[r2SCAN+rVV10] zinc scandium sulfide Zn2Sc2S5 (P-3m1): volume per atom = 20.9 Å³/atom
[r2SCAN+rVV10] bismuth platinum sulfide BiPtS3 (P4/nmm): E_form = -0.10 eV per atom
[r²SCAN] Ca3LaMnBi5 (P21/m): maximum on-site magnetic moment = 4.24 Bohr magnetons, μ_0M = 0.00 T, energy gain of the FM state over the most stable alternative spin configuration = -36 meV per magnetic atom
[r2SCAN, harmonic] scandium rhodium phosphide ScRhP (P-62m): lowest optical phonon frequency ω_opt(Γ) in r2SCAN (< 0 if imaginary) = 63 1/cm, largest vibrational wavenumber at the Brillouin-zone centre (r2SCAN, LO shift omitted) = 359 1/cm, r2SCAN frequency of the softest cell-doubling mode (imaginary shown as negative) = 57 1/cm, softest unstable phonon frequency calculated with the r2SCAN functional (negative, or 0 if there is none) = 0 1/cm, highest lattice vibrational frequency from the r2SCAN meta-GGA = 373 1/cm, r2SCAN phonon frequency averaged over all modes = 216 1/cm
[diffusion Monte Carlo on cohesion (with LDA's fixed nodes)] B3I2N3 (Pc): DMC atomization energy per atom = 5.49 eV per atom
[HSE] lanthanum manganese aluminum nitride LaMn3AlN4 (P4_2/m): calculated direct gap E_g^dir = 0.98 eV, ρ_calc = 5.71 g/cm³
[r2SCAN+rVV10] BF6P (Pna2_1): ρ_calc = 2.25 g/cm³, formation energy with respect to competing phases = 21 meV per atom, atomisation energy per atom = 4.65 eV per atom
[r²SCAN] rutile hafnium dioxide: net magnetization = 0.00 μB/atom
[r²SCAN] B2InO6Sc (R-3): ρ_calc = 4.49 g/cm³, formation energy with respect to competing phases = -3 meV per atom, atomisation energy per atom = 6.37 eV per atom
[r2SCAN+rVV10] NbPSe (R-3m): volume per atom = 20.2 Å³/atom; vs measured: NbPSe (Immm): volume 17.15 Å³/atom (diffraction)
[r2SCAN+rVV10] CdFr2MgNd2Po6 (P3m1) (remark: 4f moments left out): net magnetization = 0.00 μB/atom
[GGA-PBEsol] cubic antiperovskite CMgNi3: volume per atom = 10.7 Å³/atom
[r²SCAN] B3Ca5FO9 (Cm): E_form = -3.23 eV per atom
[HSE] cadmium beryllium oxide Cd2BeO3 (Cmc2_1): volume per atom = 12.1 Å³/atom
[r²SCAN] lithium holmium cadmium phosphide LiHoCdP2 (P4/nmm) (remark: 4f moments left out): net magnetization = 0.00 μB/atom
[r²SCAN] FeGaGeLaMn (Imm2): E_form = -0.45 eV per atom
[r²SCAN] Ti4Mn3Al intermetallic (R-3m): net magnetization = 0.55 μB/atom
[r²SCAN] iron niobium oxide FeNb2O3 (P4/mmm): rigidity modulus = 129 GPa, Young's modulus = 328 GPa
[r2SCAN+rVV10] Ge2MoP6 (P-1): net magnetization = 0.00 μB/atom
[r²SCAN] Cu2IrO4 (P2/m): net magnetization = 0.00 μB/atom
[r2SCAN+U] copper iron rhodium oxide CuFeRh2O5 (Cmcm) (remark: the magnetic order is undecided): net magnetization = 0.36 μB/atom
[PET-MAD, harmonic, on a structure that the potential relaxed and DFT didn't] InZr3N5 (Cmcm): lowest zone-center optical phonon frequency (MLIP, imaginary shown as negative) = 55 1/cm, MLIP highest zone-center phonon frequency without the non-analytical correction = 709 1/cm, minimum phonon frequency over cell-doubling q-points with a machine-learned interatomic potential (negative values denote imaginary frequencies) = 36 1/cm, most negative phonon frequency (MLIP, 0 if no imaginary modes) = 0 1/cm, upper limit of the phonon spectrum predicted by an ML potential = 715 1/cm, average vibrational frequency calculated with a machine-learned force field = 350 1/cm
[r2SCAN+U] As2Cu2MnO8Zn (C2/m): net magnetization = 0.00 μB/atom
[r²SCAN] CsRbSc6In6(NO2)2F40 (Pm): net magnetization = 0.00 μB/atom